Mg₄As₂O (I4/mmm, no. 139) | HSE06 hybrid DFT | theoretical band gap 1.81 eV
Ti₇Ta₅Pd₁₆ (P4mm, no. 99) | r2SCAN meta-GGA | density 11.10 g/cm³ | energy above competing phases 17 meV/atom | cohesive energy 5.46 eV/atom | states at Fermi level 0.62 per eV per atom
BeCN₂ (Pnma, no. 62) | r2SCAN meta-GGA | formation energy -0.55 eV per atom
MgScZr₃N₅ (Cmmm, no. 65) | r2SCAN meta-GGA | density 5.87 g/cm³ | energy above competing phases 37 meV/atom | cohesive energy 6.53 eV/atom | states at Fermi level 0.17 per eV per atom
CuMg₂InTe₄ (I4̄2m, no. 121) | r2SCAN meta-GGA | shear modulus 17 GPa | Young's modulus 44 GPa
Ag₂HgGeTe₃Se (Cm, no. 8) | the study of doping limits (r2SCAN+rVV10, against HSE06's band edges) | n-type doping limit below the conduction-band bottom 0.07 eV | p-type doping limit above the valence-band top 0.06 eV
tetragonal LiLuF₄ | HSE06 hybrid DFT | theoretical least direct gap 10.12 eV; vs experiment: band gap 10.4 eV (scheelite, single crystal)
K2SrCu2Ge2Se6 (C2) | HSE06 hybrid DFT | theoretical band gap 2.42 eV
orthorhombic KH₂PO₄ | r2SCAN meta-GGA | formation energy -1.96 eV per atom; vs experiment: KH2PO4 (I-42d): formation enthalpy -1568 kJ/mol (298.15 K, National Bureau of Standards evaluation)
AgPdF₄ (C2/m, no. 12), (1 0 0) surface | r2SCAN meta-GGA | surface energy 0.20 J/m²
NaCu₄Cd₂ZnGa₄ (P4/mbm, no. 127), (2 1 0) surface | r2SCAN meta-GGA | surface energy 0.86 J/m²
Cs2C14As3 (P-1) | r2SCAN+rVV10 | magnetic moment 0.00 μB per atom
corundum-type Co₂O₃ | r2SCAN meta-GGA | formation energy -1.32 eV per atom
Mg₂InPSe₂ (P6₃mc, no. 186) | r2SCAN+rVV10 | volume 26.0 Å³ per atom
HfTaN₂ (Pbcm, no. 57) | r2SCAN meta-GGA | magnetic moment 0.00 μB per atom
Li₂ZnSnS₄ (Pmn2₁, no. 31), (0 1 0) surface | HSE06, as a correction to r2SCAN+rVV10 | ionisation energy by HSE06 at the most stable face 6.41 eV | electron affinity by HSE06 3.39 eV
V₃Mn₂ (R3̄m, no. 166) | r2SCAN meta-GGA | largest atomic moment 2.39 μB | magnetisation 0.00 T | size of the spin polarisation at Fermi level 0.00 %
ordered Hf₀.₅Ti₀.₅O₂ (P2/c, no. 13) | r2SCAN meta-GGA | theoretical band gap 3.65 eV; vs experiment: Hf0.5Ti0.5O2 (orthorhombic, Pbcn): optical gap 3.42 eV (nanostructure, nanocrystalline sputtered film, allowed indirect transition, optical transmission)
RbSnP (P6₃mc, no. 186), start: r²SCAN | GW (G0W0 from r2SCAN) | theoretical band gap 1.43 eV
NiHfS₂ (P2₁/m, no. 11) | r2SCAN meta-GGA | volume 16.9 Å³ per atom
Ca4Lu2O7 (Cmcm) | HSE06 hybrid DFT | theoretical least direct gap 5.35 eV
ordered Ba₀.₇₅Ca₀.₂₅Al₂O₄ (P3̄1m, no. 162) | r2SCAN meta-GGA | density 4.03 g/cm³ | energy above competing phases 7 meV/atom | cohesive energy 6.27 eV/atom
TiO₂ (Cm, no. 8), (2 0 1) surface | r2SCAN meta-GGA | surface energy 0.39 J/m²; vs experiment: TiO2 (rutile, P42/mnm): mean surface energy 2.2 J/m² (surface enthalpy)
ScTaC₂ (R3̄m, no. 166), (101̄4) surface | r2SCAN meta-GGA | adsorption energy of CH3 by r2SCAN 0.19 eV